First-principles data

Within PBEsol+U, MgNiTi2O6 (space group R3) ((0001) biaxial strain, ε = +1%) is found to have a maximum site-projected spin moment of 1.745 Bohr magnetons. Ta4Co7P6 (space group Im-3m) was studied in GGA-PBE, where its maximum site-projected spin moment equals 0.640 Bohr magnetons. thortveitite-type dimanganese diphosphate (space group C2/m) was studied in GGA-PBE, where its maximum site-projected spin moment equals 4.509 Bohr magnetons. Pb2FeTaO6 (space group Fm-3m) (+3% uniaxial strain along [111], other dimensions held) was studied in GGA-PBEsol (remark: not the ground state), where its maximum site-projected spin moment equals 4.007 Bohr magnetons and its uniaxial normal stress (compression negative) equals 7.785 GPa. Experimentally, unstrained Pb2FeTaO6 (alloy, R3m) has an ordered moment of 3.08 μB (for Fe, 10 K, neutron powder diffraction). Ca5Ni2Zn (space group I4/mcm) was studied in GGA-PBE, where its maximum site-projected spin moment equals 0.000 Bohr magnetons. Within PBE+U, BaYMn2O6 (space group C2/m) is found to have a maximum site-projected spin moment of 3.660 Bohr magnetons. Within GGA-PBEsol, MnZnTe2 (space group P-4m2) is found to have a maximum site-projected spin moment of 3.981 Bohr magnetons. Ni2NBr (space group P-6m2) was studied in HSE, where its maximum site-projected spin moment equals 1.579 Bohr magnetons. Within PBEsol+U, A-gadolinium sesquioxide is found to have a maximum site-projected spin moment of 6.848 Bohr magnetons. MgMn3S4 (space group P-3m1) (at 1.5 GPa) was studied in GGA-PBE, where its maximum site-projected spin moment equals 4.122 Bohr magnetons. V2InO4 (space group Fd-3m) was studied in LDA (remark: not the ground state; doubtful), where its maximum site-projected spin moment equals 1.544 Bohr magnetons. Within PBE+U, CdMnS2 (space group P3m1) (remark: not the ground state) is found to have a maximum site-projected spin moment of 4.359 Bohr magnetons. lithium iron dioxide (space group P63mc) ((0001) biaxial strain, ε = +1.5%) was studied in r²SCAN (remark: not the ground state), where its maximum site-projected spin moment equals 4.096 Bohr magnetons. In the lab, unstrained LiFeO2 (tetragonal, I41/amd) shows an ordered moment of 4.5 μB (for Fe, 77 K). Within r²SCAN, HfVO4 (space group Cmmm) is found to have a maximum site-projected spin moment of 1.018 Bohr magnetons. eskolaite (chromium sesquioxide) was studied in GGA-PBE, where its maximum site-projected spin moment equals 2.563 Bohr magnetons. Experiment gives Cr2O3 (R-3c) an ordered moment of 2.8 μB (corundum, for Cr, neutron diffraction). Within r²SCAN, elemental manganese (space group Im-3m) (pressure: 6 GPa) (remark: doubtful) is found to have a maximum site-projected spin moment of 1.268 Bohr magnetons. In the lab, Mn (I-43m) at ambient pressure shows an ordered moment of 1.7 μB (for Mn). Within GGA-PBEsol, TaTiV2O8 (space group Cm) is found to have a maximum site-projected spin moment of 1.005 Bohr magnetons. KNa3Mn4F12 (space group Pm) was studied in r²SCAN, where its maximum site-projected spin moment equals 4.600 Bohr magnetons. ZnNiO2 (space group C2/m) was studied in LDA (remark: not the ground state), where its maximum site-projected spin moment equals 1.499 Bohr magnetons. Within PBE+U, BiFeTa2O8 (space group Cm) (uniaxially strained by +1% along [010]) is found to have a maximum site-projected spin moment of 4.224 Bohr magnetons. Y4AgNiO8 (space group Cmmm) was studied in r²SCAN, where its maximum site-projected spin moment equals 1.330 Bohr magnetons. Li2VO3 (space group Cc) (spins antiparallel between neighbouring (001) planes) was studied in r2SCANh, where its maximum site-projected spin moment equals 0.765 Bohr magnetons. Li2MnF5 (space group C2/c) (uniaxial strain ∥ [010]: +2%, transverse dimensions constant) was studied in PBEsol+U (remark: not the ground state), where its maximum site-projected spin moment equals 3.701 Bohr magnetons. Within r²SCAN, KTl2CrO3 (space group Pnma) is found to have a maximum site-projected spin moment of 2.800 Bohr magnetons. Within PBE+U, CsRbMn2O3 (space group Pnma) is found to have a maximum site-projected spin moment of 4.420 Bohr magnetons. A nanosheet of MgMnBr4 was studied in GGA-PBEsol, where its maximum site-projected spin moment equals 4.392 Bohr magnetons. Within PBE+U, CsGd2Ag3Te5 (space group Cmcm) is found to have a maximum site-projected spin moment of 6.890 Bohr magnetons. Within vdW-DF-cx, CdCl2-type cobaltous chloride (uniaxially strained by +1.6% along [11-20]) is found to have a maximum site-projected spin moment of 2.453 Bohr magnetons, a total energy per atom referenced to zero strain of -0.056 meV atom⁻¹ and a uniaxial normal stress (compression negative) of 0.178 GPa. When unstrained CoCl2 (rhombohedral, R-3m) is measured, the ordered moment is 3.1 μB (for Co, neutron diffraction). Sc3Co2Si3 (space group Cmcm) was studied in GGA-PBE, where its maximum site-projected spin moment equals 0.000 Bohr magnetons. Li3Zn4VO8 (space group C2/m) was studied in PBE+U, where its maximum site-projected spin moment equals 0.000 Bohr magnetons. K2CrTa5O15 (space group Cmmm) was studied in PBE+U, where its maximum site-projected spin moment equals 3.220 Bohr magnetons. cubic SrVO3 (space group Pm-3m) (spins alternating (111) planes) was studied in GGA-PBE (remark: doubtful), where its maximum site-projected spin moment equals 0.000 Bohr magnetons.